DFT results

[PBEsol] NaAuTe in Cmcm, on the lattice of AgAuTe (remark: without LO-TO splitting): ω_max(Γ) = 189 cm⁻¹
[GFN1-xTB (tight binding)] SiGe in Pmma (remark: without LO-TO splitting): ω_max(Γ) = 433 cm⁻¹; vs lab value: Si0.5Ge0.5 (diamond-type random alloy, Fd-3m): highest zone-centre phonon 490 cm⁻¹ (film, 300 K, Raman scattering)
[SevenNet-0 (machine-learned potential)] Mo4Cr2CN5 in P3m1 (remark: without LO-TO splitting): ω_max(Γ) = 607 cm⁻¹
[PET-MAD-S 1.6 (machine-learned potential)] MgHgH3F in Amm2 (remark: without LO-TO splitting): ω_max(Γ) = 1441 cm⁻¹
[MACE-MPA-0 (machine-learned potential)] ordered Li3SeCl0.5I0.5 in P4/mmm (remark: without LO-TO splitting): ω_max(Γ) = 540 cm⁻¹
[MACE-MPA-0+D3(BJ) (machine-learned potential)] ZrGeO4 (zirconium germanate) in I-4m2 (remark: without LO-TO splitting): ω_max(Γ) = 697 cm⁻¹; vs lab value: ZrGeO4 (I41/a): highest zone-centre phonon 802 cm⁻¹ (powder, Raman spectroscopy)
[MACE-MPA-0 (machine-learned potential)] Sc3Ta3Al2N2 in Amm2 (remark: without LO-TO splitting): ω_max(Γ) = 457 cm⁻¹
[SevenNet-0 (machine-learned potential)] LiLaMgP2 in Pmmm (remark: doubtful: it relaxed to a cell whose proportions differ from the given one's by over 8%; without LO-TO splitting): ω_max(Γ) = 355 cm⁻¹
[PBEsol] Pb2FeTaO6 (lead iron tantalate) in P4/mmm (remark: not the ground state; without LO-TO splitting): ω_max(Γ) = 662 cm⁻¹
[PET-OMat-S (machine-learned potential)] Cs2VPbCl6 in Fm-3m, on the lattice of Cs2VPbBr6 (remark: without LO-TO splitting): ω_max(Γ) = 185 cm⁻¹
[LDA] ordered GaTe0.5Se0.5 in P-6m2, -2.4% biaxial strain in the (0001) plane (remark: without LO-TO splitting): ω_max(Γ) = 309 cm⁻¹
[MACE-MPA-0 (machine-learned potential)] HfSSe, sheet (remark: without LO-TO splitting): ω_max(Γ) = 291 cm⁻¹
[PBEsol] Rb2PdC2 in P-3m1 (remark: without LO-TO splitting): ω_max(Γ) = 1823 cm⁻¹; vs lab value: highest zone-centre phonon 1842 cm⁻¹ (powder, Raman)
[PBEsol] TaNbC2 in P4/mmm (remark: without LO-TO splitting): ω_max(Γ) = 612 cm⁻¹
[Stillinger-Weber (force field)] cinnabar cadmium telluride (remark: without LO-TO splitting): ω_max(Γ) = 173 cm⁻¹; vs lab value: CdTe (F-43m): highest zone-centre phonon 141 cm⁻¹ (Raman scattering)
[MACE-MPA-0 (machine-learned potential)] WSeTe, sheet, +1.2% biaxial strain in its plane (remark: without LO-TO splitting): ω_max(Γ) = 258 cm⁻¹
[MACE-MPA-0 (machine-learned potential)] VMoN2 in Pmm2 (remark: without LO-TO splitting): ω_max(Γ) = 500 cm⁻¹
[PBE] HfZrCN in P4/mmm (remark: without LO-TO splitting): ω_max(Γ) = 539 cm⁻¹
[AM05] cubic tungsten trioxide, +1% biaxial strain in the (001) plane, other dimensions held (remark: without LO-TO splitting): ω_max(Γ) = 565 cm⁻¹
[PBE] MnP-type platinum monogermanide (remark: without LO-TO splitting): ω_max(Γ) = 242 cm⁻¹
[MACE-MPA-0 (machine-learned potential)] Cd2ZnO3 in Immm (remark: without LO-TO splitting): ω_max(Γ) = 408 cm⁻¹
[LDA] w-boron nitride (remark: without LO-TO splitting): ω_max(Γ) = 1135 cm⁻¹; vs lab value: BN (hexagonal layered (h-BN), P63/mmc): highest zone-centre phonon 1365 cm⁻¹ (powder, Raman spectroscopy)
[Stillinger-Weber (force field)] Zn4S3Se in P3m1 (remark: without LO-TO splitting): ω_max(Γ) = 465 cm⁻¹
[SevenNet-l3i5 (machine-learned potential)] GeCr2O4 in Fd-3m (remark: not the ground state; without LO-TO splitting): ω_max(Γ) = 594 cm⁻¹